Simulation summary

Nb2W5 [R-3m] (+1% biaxial strain in the (0001) plane, other dimensions held) was studied in r²SCAN, where its average nearest-neighbor distance equals 2.746 Å, its min. Nb–1NN distance equals 2.794 Å and its d_max from Nb to its first coordination shell equals 2.825 Å. Within SevenNet-0 (machine-learned potential), WInO4 [P21/c] (-3.6% uniaxial strain along [100], other dimensions held) is found to have a lowest zone-centre optic mode frequency (negative when imaginary) of -228.4 cm-1. Within SevenNet-l3i5 (machine-learned potential), ordered Sn0.5Ge0.125Si0.375 [R3m] is found to have a G_VRH of 16.09 GPa, a VRH Young's modulus of 44.18 GPa, an elastic constant C11 of 79.04 GPa, an elastic constant C12 of 43.60 GPa, an elastic constant C13 of 46.61 GPa and an elastic constant C33 of 93.05 GPa. Within r²SCAN, Ba2CuNiGe6 [Amm2] (at 4 GPa) is found to have a volume of 19.7 Å³/atom. ordered MgSe0.25Te0.75 [R3m] (-0.8% biaxial strain in the (0001) plane) was studied in PBEsol+D3, where its calculated smallest valence-to-conduction band gap at the same k-point equals 2.030 eV. Within HSEsol, YNi4Ge [Cmmm] is found to have a density of electronic states g(E) within roughly 0.4 eV on either side of the Fermi level of 0.417 states/eV per atom. Within HSE, CrGaNb2O8 [C2/m] is found to have a ρ_calc of 4.775 g/cm³, an average nearest-neighbor distance of 1.851 Å, a unit-cell edge length a of 8.703 Å, a b of 5.717 Å, a lattice parameter c of 6.088 Å and a ∠(a, c) of the conventional cell of 90.31 degrees. CdGa4 [C2/m] was studied in BLYP (remark: doubtful: it relaxed to a cell whose proportions differ from the given one's by over 8%), where its ΔHf equals 0.03 eV atom⁻¹. As measured, InNb3 (Pm-3n) at ambient pressure has a volume of 18.64 Å³/atom (diffraction). Within HSE, InNb3 [Pm-3n] (at 3 GPa) is found to have a volume of 18.2 Å³/atom. MoP3SnTa3 [Amm2] was studied in r²SCAN+D3(BJ)-ATM, where its calculated E_gap equals 0.00 eV. ordered Mg0.75Cd0.25O [C2/m] (on the lattice of Mg3ZnO4) was studied in HSE06+BSE, where its lowest direct exciton binding energy equals 0.461 eV and its BSE refractive index at 589 nm equals 1.865. Within PET-OMAD-S (machine-learned potential), AuTi2W [Ama2] is found to have a G_VRH of 75.44 GPa, a VRH Young's modulus of 197.9 GPa, a Hill-averaged Poisson ratio of 0.312, a polycrystalline P-wave velocity of 4.698 km/s, a transverse wave speed cT in a polycrystalline solid of 2.456 km/s and a Debye temperature (elastic) of 325.9 K. Within EAM (force field), Ag9Cu [P4/mmm] is found to have a volume of 16.7 Å³/atom. Cu2ScSn3 [P6/mmm] was studied in PET-OMat-S (machine-learned potential) (remark: without LO-TO splitting), where its highest phonon wavenumber at q = 0 (without LO–TO splitting) equals 206 cm-1. As measured, PdS (P42/m) has a volume of 17.07 Å³/atom (diffraction). Within WC, PdS [P42/mmc] is found to have a volume of 18.6 Å³/atom. Measurements on CdS (phase not stated) find a band gap of 2.4 eV (bulk macrocrystals). CdS [C2] was studied in DFT-LDA, where its calculated E_gap equals 0.58 eV. In experiments on unstrained Ba (Im-3m), the resistivity is 34 μΩ cm (298 K). In experiments on unstrained Ba (bcc, Im-3m), the resistivity is 35.7 μΩ cm (293 K). Within GGA-PBEsol, Ba [Im-3m] (+3% biaxial strain in the (001) plane, other dimensions held) is found to have a 300 K lattice-scattering resistivity in the basal plane of 31.72 μΩ-cm, a phonon-limited resistivity along the c axis at 300 K of 32.32 μΩ-cm, a λ of 0.252 and an electronic MFP λe (T = 300 K) of 10.06 nm. Within MS0, CoI6Pb2 [C2/m] is found to have a net magnetization of 0.33 Bohr magnetons per atom. GaVO4 [C2/m] (on the lattice of AlVO4) was studied in evGW0@r²SCAN, where its calculated smallest valence-to-conduction band gap at the same k-point equals 4.658 eV. Within MACE-MPA-0 (machine-learned potential), LaPtBiO6 [P312] is found to have a ΔHf of -1.69 eV atom⁻¹. Within HSE12, FeHfRh2 [P4/mmm] (remark: not the ground state; doubtful: the cell isn't fully relaxed) is found to have a calculated E_gap of 0.00 eV. NSeTiZr [R3m] was studied in GGA-PBEsol, where its ρ0λ averaged over transport directions equals 11.73 10⁻¹⁶ Ω m², its ab-plane ρ × λ equals 11.81 10⁻¹⁶ Ω m², its ρλ along the c-axis equals 11.58 10⁻¹⁶ Ω m², its Hill-averaged Poisson ratio equals 0.244, its polycrystalline P-wave velocity equals 6.787 km/s and its transverse wave speed cT in a polycrystalline solid equals 3.949 km/s. CSi3 [P3m1] (at 10 GPa) was studied in r²SCAN, where its volume equals 13.7 Å³/atom. Zr4PdAu [I422] (on the lattice of Zr4PdCu) was studied in PET-OMAD-S (machine-learned potential) (remark: without LO-TO splitting), where its highest phonon wavenumber at q = 0 (without LO–TO splitting) equals 289 cm-1.